ScInAlN₃ (#156), -1% biaxial strain in the (0001) plane by PET-OMAD-S (machine-learned potential) => volume 10.5 A^3/atom
Si₂CGe (#31) by PET-MAD-S 1.6 (machine-learned potential) => volume 14.8 A^3/atom
ordered AlP₀.₇₅As₀.₂₅ (#6) by PET-OMat-S (machine-learned potential) => volume 21.5 A^3/atom
SrTi₂SnO₆ (#225) by SevenNet-l3i5 (machine-learned potential) => volume 12.3 A^3/atom
SrLuAl₄Ge₄ (#10), +2.4% biaxial strain in the (001) plane by GGA-PBE => volume 22.7 A^3/atom
CdZn₃S₂Te₂ (#35), -1% biaxial strain in the (010) plane by GGA-PBEsol => volume 24.4 A^3/atom
ordered CoGe₀.₂₅Si₀.₇₅ (#146), -3% biaxial strain in the (10-10) plane by GGA-PBEsol => volume 10.5 A^3/atom
TiFeO3 (R3c) by PET-OMat-S (machine-learned potential) => volume 10.9 A^3/atom; vs experimental value: TiFeO3 (R-3): volume = 10.53 Å³/atom (diffraction)
PbSi4C7 (P-6) by PET-OMat-S+D3(BJ) (machine-learned potential) => volume 13.0 A^3/atom
α-Ge₃N₄, -1% biaxial strain in the (10-10) plane by PET-OMAD-S (machine-learned potential) => volume 12.3 A^3/atom
rock salt InN (#225), started as rocksalt by GGA-PBE => volume 13.0 A^3/atom; vs experimental value: InN (P63mc): volume = 15.39 Å³/atom (diffraction)
In4S3Se3 (R32), -1.2% biaxial strain in the (10-10) plane by PET-MAD-S 1.6 (machine-learned potential) => volume 23.7 A^3/atom